c-Zr$_3$N$_4$ was studied in r2SCAN+D3(BJ), where its theoretical smallest direct gap equals 1.005 eV. Experiment gives it a band gap of 1.6 eV (cubic (c-Zr3N4)). Within DFT (LDA), β-PbO$_2$ in P4$_2$/mnm, tetragonal (+1.2% (100) biaxial strain) (remark: doubtful: the gap is so narrow that the bands may be crossed or inverted) is found to have a theoretical smallest direct gap of 0.178 eV. Ga$_3$Al$_3$P$_2$Sb$_4$ in P3m1, trigonal (uniaxial [11$\bar{2}$0] strain of +0.75%) was studied in DFT-HSE06, where its theoretical smallest direct gap equals 0.177 eV. Ge$_3$Si$_2$C$_3$ in Fmm2, orthorhombic was studied in DFT-r2SCAN, where its theoretical smallest direct gap equals 0.699 eV. Within evGW@r2SCAN, RbCsSc$_2$Se$_4$ (rubidium cesium scandium selenide) in P$\bar{6}$m2, hexagonal is found to have a theoretical smallest direct gap of 4.176 eV. Within DFT-HSE06, MgLa$_2$TiO$_6$ (magnesium lanthanum titanium oxide) in C2/m, monoclinic (uniaxial [001] strain of +1.2%) is found to have a theoretical smallest direct gap of 4.950 eV. Within DFT-HSE06, stannite-type Cu$_2$ZnSiTe$_4$ is found to have a theoretical smallest direct gap of 1.113 eV. In experiments on it, the band gap is 1.47 eV (stannite, 300 K, direct). Within DFT-HSE06, tetragonal PbTiO$_3$ (+3% (100) biaxial strain, out-of-plane dimension fixed) is found to have a theoretical smallest direct gap of 3.973 eV. Cd2SiO4 in I-42d was studied in DFT-r2SCAN, where its theoretical smallest direct gap equals 2.166 eV. Sb4O2S2TeSe in Cm (-2% uniaxial strain along [010]) was studied in TM, where its theoretical smallest direct gap equals 0.659 eV. Within GW (G0W0 from PBEsol), BeCN$_2$ in I$\bar{4}$2d, tetragonal is found to have a theoretical smallest direct gap of 6.786 eV. tetragonal SrWO$_4$ was studied in AM05, where its theoretical smallest direct gap equals 4.396 eV. Within DFT-HSE06, AcHgO6I in P312 (+3% biaxial strain in the (10-10) plane, other dimensions held) is found to have a theoretical smallest direct gap of 2.881 eV. Within SG4, Tl$_2$LiIrCl$_6$ (thallium lithium iridium chloride) in I4/m, tetragonal is found to have a theoretical smallest direct gap of 1.510 eV. Cu2ZnSiS4 in Pmn21 (+0.75% uniaxial strain along [001]) was studied in evGW0@r2SCAN, where its theoretical smallest direct gap equals 2.453 eV. In the lab, unstrained Cu2ZnSiS4 (wurtz-stannite, Pmn21) shows a smallest direct gap of 3.48 eV (single crystal, E parallel to c, extrapolated to 0 K, piezoreflectance). Within DFT-HSE06, Ag$_2$PbBr$_4$ (silver lead bromide) in C2/m, monoclinic (+0.75% (010) biaxial strain) is found to have a theoretical smallest direct gap of 3.632 eV. BaFBr in Pnma, orthorhombic was studied in MS0, where its theoretical smallest direct gap equals 5.636 eV. Experiment gives BaFBr (P4/nmm) an optical gap of 7.6 eV (excitation spectrum threshold). SbP3O4F4 in P1 was studied in HSE06+D3(BJ), where its theoretical smallest direct gap equals 4.440 eV. Within DFT-HSE06, ordered AlP$_{0.75}$Sb$_{0.25}$ in Amm2, orthorhombic (uniaxial [100] strain of +1%) is found to have a theoretical smallest direct gap of 1.204 eV. Within DFT (LDA), rhombohedral BaBiO3 in R-3 (+2.25% biaxial strain in the (11-20) plane) (remark: doubtful: the cells may differ in a second way, such as a distortion that only some of them made, so their differences needn't come from the stated change) is found to have a theoretical smallest direct gap of 1.051 eV. Within DD-RSH-CAM, CaHgC$_4$N$_4$S$_4$ in I$\bar{4}$, tetragonal is found to have a theoretical smallest direct gap of 4.891 eV. VOCl$_2$Br in C2/m, monoclinic (in the TaOCl$_2$Br lattice) was studied in rVV10, where its theoretical smallest direct gap equals 1.034 eV. Within DFT-HSE06, RbSbO2 in C2/c is found to have a theoretical smallest direct gap of 3.300 eV. Sr$_2$Ca$_2$Mg$_2$AsP$_3$ in Cm, monoclinic (under +2.25% shear between [001] and [010]) was studied in DD-r2SCANH, where its theoretical smallest direct gap equals 2.392 eV. Within HISS, ordered MgS$_{0.8}$Se$_{0.2}$ in R3m, rhombohedral is found to have a theoretical smallest direct gap of 4.238 eV. ordered W$_{0.5}$Mo$_{0.5}$S$_2$ in P$\bar{6}$m2, hexagonal (uniaxial [11$\bar{2}$0] strain of -1%) was studied in rev-vdW-DF2, where its theoretical smallest direct gap equals 1.562 eV. Experiment gives unstrained W0.5Mo0.5S2 (alloy, P63/mmc) a smallest direct gap of 1.86 eV (300 K, A exciton transition energy, exciton binding not added). MgCdHgS3 in P3m1 was studied in HSE06@PBE, where its theoretical smallest direct gap equals 1.710 eV. MgCdZn$_2$Te$_4$ (magnesium cadmium zinc telluride) in I$\bar{4}$2m, tetragonal was studied in DD-RSH-CAM, where its theoretical smallest direct gap equals 2.458 eV. Within DFT-HSE06, alpha-GeTe in R3m, rhombohedral is found to have a theoretical smallest direct gap of 1.067 eV. KBa$_2$SbO$_5$ in Immm, orthorhombic was studied in GW (G0W0 from HSE06), where its theoretical smallest direct gap equals 4.906 eV. Within DFT-HSE06, Na$_2$TeSOF$_4$ in Cm, monoclinic is found to have a theoretical smallest direct gap of 3.527 eV and a hole mass (harmonic mean over directions) of 3.298 m_e. BiGaO3 in Pcca (+0.75% biaxial strain in the (010) plane) was studied in LMBJ, where its theoretical smallest direct gap equals 3.324 eV.